| formula | symmetry | case | observed | theory | volume [Å³ per atom] |
|---|---|---|---|---|---|
| orthorhombic Pd₂As | Cmc2₁, no. 36 | - | volume = 14.98 Å³/atom (diffraction) | PET-MAD-S 1.6 (machine-learned potential) | 15.6 |
| Fe5Co2Pd | R3m | - | - | DFT-r2SCAN | 12.1 |
| Ti3TaCo4Al4 | Pmm2 | - | - | PET-OMat-S (machine-learned potential) | 13.9 |
| Hf5Pd | Cmmm | +1% uniaxial strain along [100] | - | vdW-DF2 | 22.2 |
| Ba2GaSnAs | P21/m | - | - | DFT-r2SCAN | 36.1 |
| monoclinic ordered ZnSn₀.₅Ge₀.₅As₂ | C2, no. 5 | - | - | DFT-r2SCAN | 23.9 |
| Ba3SrTa2O9 | P63/m | +1.6% biaxial strain in the (0001) plane | unstrained Ba3SrTa2O9 (P63/m): volume = 16.35 Å³/atom (diffraction) | DFT-PBEsol | 16.5 |
| V4IrNi3 | R-3m | at 6 GPa | - | MACE-MPA-0 (machine-learned potential) | 12.5 |
| monoclinic MgZnSiO₄ | Cm, no. 8 | - | - | MACE-MPA-0+D3(BJ) (machine-learned potential) | 10.3 |
| TiPtSe2Te2 | P-3m1 | - | - | rev-vdW-DF2 | 23.6 |
| orthorhombic Zr₃Ga₄ | Immm, no. 71 | - | - | DFT-PBEsol | 18.2 |
| trigonal LaLiCdAs₂ | P3m1, no. 156 | +0.75% biaxial strain in the (0001) plane | - | DFT-PBEsol | 23.5 |
| hexagonal GeC (germanium carbide) | P-6m2, no. 187 | - | - | GFN1-xTB (tight binding) | 11.3 |
| LiCa4TaNb2O12 | I4/mmm | - | - | DFT-PBEsol | 12.3 |
| monoclinic SmHO₂ | P2₁/m, no. 11 | - | - | MACE-MPA-0 (machine-learned potential) | 12.3 |
| γ-lanthanum | - | at 2 GPa | La (Fm-3m) at ambient pressure: volume = 37.03 Å³/atom (diffraction) | PET-OMat-S (machine-learned potential) | 34.5 |
| trigonal RbHgTlCl₆ | P312, no. 149 | - | - | DFT-PBEsol | 32.2 |
| RbKCu4Cl4I2 | Pm | - | - | DFT-PBEsol | 25.5 |
| monoclinic NiPdGe₂ | P2₁/m, no. 11 | - | - | DFT-HSE06 | 14.3 |
| orthorhombic Ti₇CoCu₈ | Pmm2, no. 25 | -1.5% uniaxial strain along [001] | - | EAM (force field) | 14.4 |
| monoclinic Pb₅Se₂I₆ | C2/m, no. 12 | - | - | r2SCAN+rVV10 | 37.0 |
| C16H4F6P2Te2 | P-1 | - | - | r2SCAN+D3(BJ) | 13.4 |
| tetragonal MgAu₅Sn | P4/mmm, no. 123 | - | - | HSEsol | 18.9 |
| monoclinic K₂PbCd₂Te₄ | C2/m, no. 12 | - | - | DFT-r2SCAN | 36.0 |
| orthorhombic V₂Cu | Fmmm, no. 69 | +0.8% biaxial strain in the (001) plane | - | WC | 12.6 |
| orthorhombic Ta₃Mo₅ | Imm2, no. 44 | at 2 GPa | - | DFT-HSE06 | 16.1 |
| CoNi3Ag2 | P3m1 | - | - | EAM (force field) | 13.4 |
| rhombohedral Zn₂In₂S₅ | R3m, no. 160 | - | volume = 22.00 Å³/atom (diffraction) | rev-vdW-DF2 | 22.2 |
| rhombohedral ordered Hf₀.₇₅Zr₀.₂₅O₂ | R-3m, no. 166 | at 15 GPa | - | DFT-PBEsol | 10.1 |
| hexagonal LaSb (lanthanum antimonide) | P6₃/mmc, no. 194 | - | LaSb (Fm-3m): volume = 33.93 Å³/atom (diffraction) | SCAN+rVV10 | 42.5 |
| rhombohedral InSnPS₆ | R3, no. 146 | - | - | MACE-MPA-0 (machine-learned potential) | 21.3 |
| orthorhombic ZnRhSi₂ | Pmmn, no. 59 | - | - | DFT-PBEsol | 14.3 |